Computed values

When CoPt3 (Pm-3m) is measured, the saturation moment per atom is 0.7 μB. At the WC level, CoPt3 [Pm-3m] shows a magnetic moment of 0.71 μB/atom.
According to r2SCAN meta-GGA, quaternary Heusler MnFeCoGa (1/1 SL) has a reflectance at 589 nm of 49.04 % and a refractive index at 193 nm of 1.546.
According to DFT-LDA, MnFe [Pm-3m] has a calculated band gap of 0.00 eV.
According to r2SCAN meta-GGA, ordered Ga0.5In0.5P0.25As0.75 [Pmm2] has an electron effective mass of 0.04 m_e.
According to DFT (PBEsol), TaTiIr10 [Pmmm] (1/1 SL) has a volume of 14.3 Å³/atom.
According to HSE06 hybrid DFT, Cs2PtH2 [I4/mmm] has a formation energy of -0.36 eV/atom.
At the r2SCAN meta-GGA level, ZrTl3Cd3 [R-3m] (1 + 1 superlattice) shows a formation energy of -0.02 eV/atom.
According to DFT (PBEsol), VCrB2 [Amm2] (1/1 SL) has a volume of 8.5 Å³/atom.
At the HSE06+BSE level, Ba2H2O2BrCl [P3m1] (2/2 SL) shows a refractive index at 589 nm with excitons of 1.824.
At the DFT (PBEsol) level, ScInTe2 [R3m] shows a formation energy of -0.82 eV/atom.
At the BLYP level, Ir2SiGeP2 [Pm] (1 + 1 superlattice) shows a volume of 16.9 Å³/atom.
At the DFT-LDA level, ordered Zr0.5Ti0.5Si0.5Ge0.5 [Pmm2] (2/2 SL) shows a calculated band gap of 0.00 eV.
According to HSEsol, GeScBiS2Te2 [Imm2] (1/1 SL) has a calculated band gap of 0.00 eV.
At the HSE06 hybrid DFT level, FeCoC [P2_12_12] (2/2 SL) (remark: doubtful: the cell isn't fully relaxed) shows a formation energy of 0.42 eV/atom.
At the MACE-MPA-0 (machine-learned potential) level, MgNbFeCo [P4/mmm] (2/2 SL) shows a volume of 14.0 Å³/atom.
According to MS1, Ag2SnAsS4 [P1] has a density of states within about 0.4 eV of the Fermi level of 0.371 states/eV per atom.
At the MACE-MPA-0 (machine-learned potential) level, Ba2Sr3Pt [Immm] shows a volume of 49.8 Å³/atom.
According to PET-MAD-S 1.6 (machine-learned potential), SnPbTe2 [P-3m1] (1 + 1 superlattice) has a volume of 34.3 Å³/atom.
According to HSE06 hybrid DFT, HfFeZn2Ag2 [P-4m2] (2 + 2 superlattice) has a magnetic moment of 0.35 μB/atom.
When AuIn2 (Fm-3m) is measured, the formation enthalpy is -18 kcal/mol (298.15 K). According to DFT (PBEsol), AuIn2 [I4/mcm] has a formation energy of -0.18 eV/atom.
At the r2SCAN meta-GGA level, SrMg2Au [Cmcm] shows a lattice constant a of 4.421 Å, a lattice constant b of 11.39 Å, a lattice constant c of 8.319 Å, a density of 5.285 g/cm³, a mean distance to the nearest neighbour of 2.916 Å and a mean distance from Au to its 9 nearest neighbours of 2.979 Å.
At the HSE12 level, a nanosheet of Po2Bi2S (2L, parallel, top-layer Po over bottom-layer S) shows an electron affinity of 4.28 eV.
At the AM05 level, BeCu2SiSe2S2 [Amm2] (1/1 SL) (remark: doubtful: it includes the strain energy of another functional's geometry) shows a formation energy of -0.41 eV/atom.
At the SG4 level, Pd2AlCu [P4/mmm] (1/1 SL) shows a density of states within about 0.4 eV of the Fermi level of 0.207 states/eV per atom.
At the rev-vdW-DF2 level, ordered Hf0.5Zr0.5S0.5Se1.5 [Pm] shows a volume of 24.4 Å³/atom.
According to PET-OMAD-S (machine-learned potential), MgLa2CN [Cmmm] (1/1 SL) has a formation energy of -0.42 eV/atom.
Measurements on NbPtGe (Pnma) find a = 6.447, b = 3.927, c = 7.502 Å (powder XRD, on the paper's own axes). According to r2SCAN meta-GGA, NbPtGe [Pnma] has a density of 12.46 g/cm³, a mean distance to the nearest neighbour of 2.525 Å, a lattice constant a of 6.521 Å, a lattice constant b of 3.908 Å, a lattice constant c of 7.546 Å and a mean distance from Pt to its 4 nearest neighbours of 2.494 Å.
At the MACE-MPA-0 (machine-learned potential) level, ordered ZnSi0.5Ge0.5P2 [Pc] (2/2 SL) shows a volume of 20.1 Å³/atom.
According to r2SCAN-L, Hf2Ni3CuGa2 [P3m1] has a calculated band gap of 0.00 eV.
According to DFT (PBEsol), Mn2CoNi [Cmmm] has a magnetic moment of 0.62 μB/atom.
According to HSE06+D3, a sheet of VSe2H (two layers, turned 180°, Se over H) has a calculated band gap of 1.92 eV.
At the PET-OMAD-S (machine-learned potential) level, ordered TaMo1.5W1.5 [Pmmm] (1/1 SL) shows a shear modulus (Hill average) of 94.83 GPa, a Young's modulus (Hill average) of 253.0 GPa, a Poisson's ratio (Hill average) of 0.334, a longitudinal speed of sound in a polycrystal of 4.936 km/s, a transverse speed of sound in a polycrystal of 2.464 km/s and an elastic Debye temperature of 326.9 K.